Computed values

Compound, Space group, System, Theory, Remark, Result, measured
Ag2Cu3NiSn2, Pm, -3% uniaxial strain along [010], DFT (PBE), -, calculated band gap Eg 0.00 eV, -
ScPO4, I-4, +0.8% biaxial strain in the (001) plane, HSEsol, -, calculated minimum direct band gap 6.778 eV, -
tetragonal KNaMgF₄, I4mm, "(001) biaxial strain, ε = -1.2%", DFT (PBEsol), -, relative change in the (001) interplanar spacing 0.748 %, -
CdHgS2, P-4m2, -, DFT-LDA, -, V/N 24.2 Å³ per atom, -
cubic Mg₃ZnO₄, Pm3̄m, -, CHGNet 0.3.0 (machine-learned potential), -, V/N 9.8 Å³ per atom, -
tetragonal ScGaAlN₃, I4mm, "(001) biaxial strain, ε = -2%", CHGNet 0.3.0+D3(BJ) (machine-learned potential), -, V/N 9.6 Å³ per atom, -
marcasite-type ruthenium diantimonide, Pnnm, "(001) biaxial strain, ε = -2%", rev-vdW-DF2, without LO-TO splitting, ω_max(Γ) 253 cm-1, -
wurtzite AlN, P63mc, -, HSE06@PBE, -, calculated band gap Eg 5.62 eV, band gap = 6.1 eV
orthorhombic LaHf₂Zr, Pmm2, -, PET-OMat-S (machine-learned potential), -, bulk elastic modulus 64 GPa, -
monoclinic HfTi₃O₈, P2, -, SCAN, -, calculated band gap Eg 3.15 eV, -
trigonal SnSi₃, P3m1, under uniaxial strain of +1.2% in the [11̄00] direction, DFT (PBEsol), -, ΔE vs. the undeformed cell 1.052 meV atom⁻¹; tension-positive uniaxial stress 1.353 GPa, -
orthorhombic AlCu, Cmmm, -, DFT (PBE), -, ρ 5.385 g/cm^3; mean nearest-neighbour (NN) spacing 2.537 Å; a-axis lattice constant 2.865 Å; unit-cell parameter b 4.653 Å; c-axis lattice parameter 4.188 Å; mean bond length between the Al site and its 10 nearest neighbours 2.681 Å, AlCu (body-centered orthorhombic): density = 5.13 g/cm³
trigonal GeSi₃, P3m1, with the lattice vectors of SnSi₃, GFN1-xTB (tight binding), without LO-TO splitting, ω_max(Γ) 392 cm-1, "Si0.75Ge0.25 (diamond-type random alloy, Fd-3m): highest zone-centre phonon = 502 cm⁻¹ (film, 300 K, Raman scattering)"
LaBiFe2O6, R32, no spin, LAK, -, density of states within about 0.2 eV of the Fermi energy 1.131 states/eV per atom, -
CdO, -, sheet, DFT (PBEsol), -, work function Φ 4.15 eV, -
B2 cesium chloride, -, "(110) biaxial strain, ε = -0.75%", DFT (PBE), -, lowest optical phonon frequency at Γ (imaginary shown as negative) 74.06 cm-1; average ε∞ 2.755, unstrained CsCl (Pm-3m): electronic permittivity = 2.6
trigonal GaYBN₃, P3m1, -, DFT (PBE), -, electron effective mass 0.23 m_e, -
monoclinic TiPdNi₂Ge₄, Pm, -, MACE-MPA-0 (machine-learned potential), -, lowest optical phonon frequency at Γ (imaginary shown as negative) 81.47 cm-1, -
Ag2ZnSnH8, P3m1, -, DFT-LDA, -, density of states within about 0.4 eV of the Fermi energy 0.101 states/eV per atom, -
orthorhombic MoPt₂Si₃, Pmc2₁, under uniaxial strain of -1.5% in the [001] direction, PET-OMAD-S (machine-learned potential), -, V/N 14.4 Å³ per atom, "unstrained MoPt2Si3 (Pmc21): volume = 14.57 Å³/atom (293 K, diffraction)"
AuNiSnBi, P3m1, -, DFT (PBEsol), -, (ρλ)_c 15.20 10⁻¹⁶ Ω m², -
Ba2TiVO6, P4/mmm, +1% uniaxial strain along [001], DFT (PBEsol), -, net spin moment 0.06 μ_B/atom, -
HfSnSe₄, -, sheet, DFT (PBEsol), -, mean nearest-neighbour (NN) spacing 2.672 Å; height difference Δz between the highest and lowest atoms 3.176 Å; a-axis lattice constant 3.701 Å; unit-cell parameter b 6.653 Å; mean bond length between the Se site and its 3 nearest neighbours 2.693 Å, -
monoclinic CoNiSb₆, C2/m, "(001) biaxial strain, ε = -1%", DFT (PBE), -, V/N 23.9 Å³ per atom, -
orthorhombic TlGaAlP₃, Imm2, -, PBE+D3, -, mh* (harmonic average over directions) 0.159 m_e, -
orthorhombic perovskite barium metaplumbate, -, "uniaxially strained by +1% along [100], zero transverse strain", GLLB-SC, doubtful, mh* (harmonic average over directions) 0.726 m_e, -
half-Heusler LuNiSb, F4̄3m, -, PBE+U, -, V/N 20.6 Å³ per atom, volume = 20.04 Å³/atom (diffraction)
tetragonal CoRuSi₂, P4mm, -, DFT (PBEsol), -, ρ 7.468 g/cm^3; mean nearest-neighbour (NN) spacing 2.319 Å; a-axis lattice constant 3.051 Å; c-axis lattice parameter 5.165 Å; mean bond length between the Ru site and its 6 nearest neighbours 2.459 Å, -
monoclinic NaSb, P2₁/c, -, DFT (PBEsol), -, bulk elastic modulus 22 GPa, -
zirconium diselenide, -, sheet, DFT (PBEsol), -, mean nearest-neighbour (NN) spacing 2.673 Å; height difference Δz between the highest and lowest atoms 3.159 Å; a-axis lattice constant 3.735 Å; mean bond length between the Zr site and its 6 nearest neighbours 2.673 Å, -
monoclinic GeSi₂N₄, Pm, "uniaxially strained by -3% along [001], zero transverse strain", SevenNet-0+D3(BJ) (machine-learned potential), -, ΔE vs. the undeformed cell 11.23 meV atom⁻¹; tension-positive uniaxial stress -10.93 GPa, -
hexagonal NbCrSe₂, P6̄m2, "(101̄0) biaxial strain, ε = +2%", DFT (PBEsol), not the ground state, "electron spin polarization in an energy window around EF 36.80 %; average in-plane normal stress (+ tensile, − compressive) 4.239 GPa", -